Computed values

Mo2RuCu (P4mm), (110) surface, 6.7 Å film; MACE-MPA-0 (machine-learned potential); surface energy per unit area: 2.03 J/m2
Ta2MoVS8 (Pmm2, orthorhombic), substitutional Cl impurity at the S site (Cl_S) (next to 2 Ta and 1 V), 6.25% Cl; PBEsol+DMFT; max. long-lived d moment (PM state): 0.619 μ_B; instantaneous d-shell moment (maximum over sites): 1.900 μ_B
Ti2Fe3Sb2 (R3m, rhombohedral), neutral H in an interstitial position (H_i), 28-atom cell; rMS-RPBEl; total spin moment per cell: 1 μ_B; maximum atom-resolved spin moment: 1.053 μ_B
Ba2MgAg3Sn4 (C222, orthorhombic), substitutional Bi impurity at the Sn site (Bi_Sn) (site 1 of 3), 1 in 12; r2SCAN meta-GGA; DOS within ~0.4 eV of EF: 0.406 states/eV per atom
FrRuF6 (R-3m, rhombohedral); HSE06 hybrid DFT; formation enthalpy: -2.27 eV atom⁻¹
AlB2-type vanadium diboride (P6/mmm, hexagonal), substitutional Cr impurity at the vanadium site (Cr_V), 1 in 8; HSE06 hybrid DFT; DOS within ~0.4 eV of EF: 0.269 states/eV per atom
Zr2Pd2Au (Cmcm); PET-OMat-S (machine-learned potential); atomic volume: 18.6 Å3/atom
(11-20)-oriented B3P2As surface (P3m1, trigonal), 8.1 Å film; r2SCAN meta-GGA; mean nearest-neighbour (NN) spacing: 1.942 Å; slab thickness between the outermost nuclei: 7.138 Å; shortest interatomic contact: 1.897 Å
(110)-oriented Ta5Mo surface (P4/mmm, tetragonal), 9.2 Å film; HISS (remark: doubtful: it includes the strain energy of another functional's geometry); surface energy per unit area: 2.82 J/m2
InAl5PAs5 (P3m1, trigonal); DFT (PBEsol); calculated max. energy gap near EF: 0.995 eV; calculated HOMO-LUMO gap: 0.995 eV
Ni3CuAl2 (P4/mmm, tetragonal); PET-OMat-S (machine-learned potential) (remark: without LO-TO splitting); top zone-centre optical mode: 353 cm^-1
manganese ditelluride (P-3m1, trigonal); DFT-LDA (remark: doubtful); G_Hill: 24.56 GPa; polycrystalline Young's modulus (Hill): 61.92 GPa; elastic stiffness constant C11: 94.78 GPa; elastic stiffness constant C12: 19.12 GPa; elastic stiffness constant C13: 29.56 GPa; elastic stiffness constant C33: 52.00 GPa
Nb6Mo5Ge (Immm), (001) surface, 20.3 Å film; PET-OMat-S (machine-learned potential); surface energy per unit area: 2.68 J/m2
(11-20)-oriented YScPd4Sn2 surface (R-3m, rhombohedral), 4.6 Å film; DFT (PBEsol); work function Φ: 3.62 eV
Ba4Sn3Ge9 (Cm, monoclinic); MACE-MPA-0 (machine-learned potential); bulk modulus B: 41 GPa
hexagonal lanthanum bromide, neutral vacancy on the Br sublattice (V_Br), 24-atom cell, Br-rich; r2SCAN meta-GGA; E_f: 3.70 eV
gold (Im-3m, cubic), substitutional Rh atom (Rh_Au), 1 in 32; r2SCAN meta-GGA; substitution energy: 0.58 eV
Sr2Au3Al6 (P-62m, hexagonal); r2SCAN meta-GGA; DOS within ~0.4 eV of EF: 0.402 states/eV per atom
Ge3Si2C (I-4m2); DFT (PBEsol); calculated E_gap: 0.00 eV
(100)-oriented FeRh2Ge surface (I4/mmm, tetragonal), 7.9 Å film; HSE06 hybrid DFT; calculated E_gap: 0.00 eV
(100)-oriented Rh3In surface (Pmmn, orthorhombic), 9.0 Å film; HSE12; work function Φ: 4.59 eV
Sc4PAsBi2 (Imma); DFT-LDA; calculated E_gap: 0.00 eV
(100)-oriented BaCrS2 surface (P4/nmm, tetragonal), 4.5 Å film; HISS; magnetic moment per atom: 1.00 μB/atom
YAlSi, (110)-oriented slab, about 7 Å thick (on the ordered crystal's own axes); HSE06 hybrid DFT; work function Φ: 3.92 eV
Ca2Pt4ZnSn3 (P-4m2, tetragonal), neutral native Pt interstitial (Pt_i), 30-atom cell; HISS; DOS within ~0.4 eV of EF: 0.362 states/eV per atom
GdAl2Si2 (P-3m1, trigonal); DFT (PBEsol); cell parameter a: 4.179 Å; lattice constant c: 6.550 Å [lab value: a = 4.194, c = 6.651 Å (diffraction)]
TaNb2Se6H3 (Cm, monoclinic); rVV10; bulk modulus B: 53 GPa
Tl2CdSnCl6 (R3); r2SCAN meta-GGA; cell parameter a: 7.544 Å; lattice constant c: 18.25 Å
(110)-oriented CdSnO2 surface (P21/m, monoclinic), 8.3 Å film; BEEF-vdW; electron affinity (EA): 3.79 eV
Ag2Cu2AlInGa2Se4Te4 (C2, monoclinic); PET-MAD-S 1.6 (machine-learned potential); atomic volume: 26.8 Å3/atom
CdCu5As2S6Se2 (Pm, monoclinic), far pair; HISS (remark: doubtful: it includes the strain energy of another functional's geometry); E(pair) − E(isolated defects): -0.292 eV
HfSnPtSe6 (R3), sheet, 2 layers; r²SCAN+D3(BJ); mean nearest-neighbour (NN) spacing: 2.567 Å; separation of the outermost nuclei along the surface normal: 9.237 Å; average interlayer spacing: 6.199 Å